Simulation summary

| Compound | Space group | System | Functional | Remark | Result | measured |
|---|---|---|---|---|---|---|
| Mn₃MoO₈ | P2/m | +1% biaxial strain parallel to (001) | PBE | doubtful | N(E) within ~0.4 eV of EF 0.368 states/eV per atom; degree of spin polarisation around EF -1.64 % | - |
| 3C-silicon carbide | - | under uniaxial strain of -1.5% in the [110] direction | GFN1-xTB (tight binding) | without LO-TO splitting | highest Γ-point phonon frequency 702 cm-1 | unstrained SiC (3C (zinc blende), F-43m): highest zone-centre phonon 797.5 cm⁻¹ (292 K, FTIR reflectance) |
| NbTaAg₂O₆ | R3 | ε_biax = +3.6% in the (0001) plane, all other strains zero | PBE | - | computed lowest direct bandgap 2.209 eV | - |
| VLiNaO₂ | Cm | under uniaxial strain of -0.75% in the [010] direction | PBE | - | lattice parameter a 5.182 angstrom; unit-cell edge length b 2.935 angstrom; unit cell dimension c 8.179 angstrom; ρ 3.014 g/cc; avg. NN distance rNN 2.072 angstrom; shortest Li–X distance (X in the first shell) 1.977 angstrom | - |
| Hf₂CN | C2/m | -3% [100] uniaxial strain, lateral dimensions fixed | PBEsol | - | N(E) within ~0.4 eV of EF 0.199 states/eV per atom; E(ε) − E(0) 18.55 meV per atom; tension-positive uniaxial stress -16.36 GPa | - |
| Zn₈S₇Se | P3m1 | under uniaxial strain of +3% in the [0001] direction | PET-OMAD-S (machine-learned potential) | - | volume 20 Å³/atom | - |
| Si₂GeO₆ | C2 | -1.5% biaxial strain parallel to (001) | PBE | - | lattice parameter a 8.671 angstrom; unit-cell edge length b 4.923 angstrom; unit cell dimension c 5.605 angstrom; ρ 3.120 g/cc; avg. NN distance rNN 1.645 angstrom; shortest Si–X distance (X in the first shell) 1.627 angstrom | - |
| TiSi₂O₆ | C222 | under uniaxial strain of -2% in the [100] direction | PBEsol | - | maximum first-shell Si–neighbour separation r_max 1.626 angstrom; average lateral strain 0.681 % | - |
| GeAs₂S₂Te₂ | R3m | - | LDA | - | formation energy 0.0 eV per atom | - |
| Hf₂CaPbO₆ | P4/mmm | - | r²SCAN | doubtful | unit cell dimension c 8.217 angstrom | - |
| GeSi₃C₄ | Cm | -2% biaxial strain parallel to (001) | PBE | - | maximum first-shell C–neighbour separation r_max 1.893 angstrom; relative change in the (001) interplanar spacing 0.771 % | - |
| GeBi₄Te₇ | P3̄m1 | at 6 gigapascals | rVV10 | - | volume change -11.22 % | - |
| HfSi₅N₈ | R3̄m | - | PBEsol | - | compression modulus 269 GPa | - |
| CuNiCo | I4mm | - | AM05 | - | N(E) within ~0.2 eV of EF 0.886 states/eV per atom; mean Fermi velocity ⟨vF⟩ 3.175 10⁵ m/s; degree of spin polarisation around EF -62.70 %; largest atomic spin magnetic moment 1.568 Bohr magnetons | - |
| Si₃C₂ | Cm | under uniaxial strain of +1.6% in the [010] direction | PBE | - | N(E) within ~0.2 eV of EF 0.152 states/eV per atom; E(ε) − E(0) 2.100 meV per atom; tension-positive uniaxial stress 3.826 GPa | - |
| GaAlO₃ | R3c | +1% biaxial strain parallel to (112̄0) | PBE+D3 | - | E(ε) − E(0) 2.409 meV per atom; average of the two in-plane principal stresses (tension taken as positive) 3.979 GPa | - |
| AlIn₂AsSb₂ | Pm | +0.5% biaxial strain parallel to (010) | CHGNet 0.3.0 (machine-learned potential) | - | volume 32 Å³/atom | - |
| γ-Ca2SiO4 | Pnma | -1.2% biaxial strain in the (010) plane | PET-MAD-S 1.6 (machine-learned potential) | - | volume 14 Å³/atom | unstrained Ca2SiO4 (Pnma): volume 13.72 Å³/atom (diffraction) |
| Ti₃HfO₈ | Immm | +0.75% biaxial strain parallel to (001) | PBEsol | - | maximum first-shell O–neighbour separation r_max 2.067 angstrom; relative change in the (001) interplanar spacing -0.254 % | - |
| Sn3SiC2 | P3m1 | - | rVV10 | - | N(E) within ~0.2 eV of EF 0.287 states/eV per atom | - |
| SnCdCu₂O₄ | P3̄m1 | at 15 gigapascals | PBEsol | - | computed band-gap energy 0.0 eV | - |
| Al₂NP | P3m1 | at 10 gigapascals | PBE+D3 | - | volume 14 Å³/atom | - |
| CuAgMg | Imma | +2% [010] uniaxial strain, lateral dimensions fixed | PW91 | - | computed band-gap energy 0.0 eV | - |
| LiYS₂O₈ | Amm2 | - | MACE-MPA-0 (machine-learned potential) | - | volume 12 Å³/atom | - |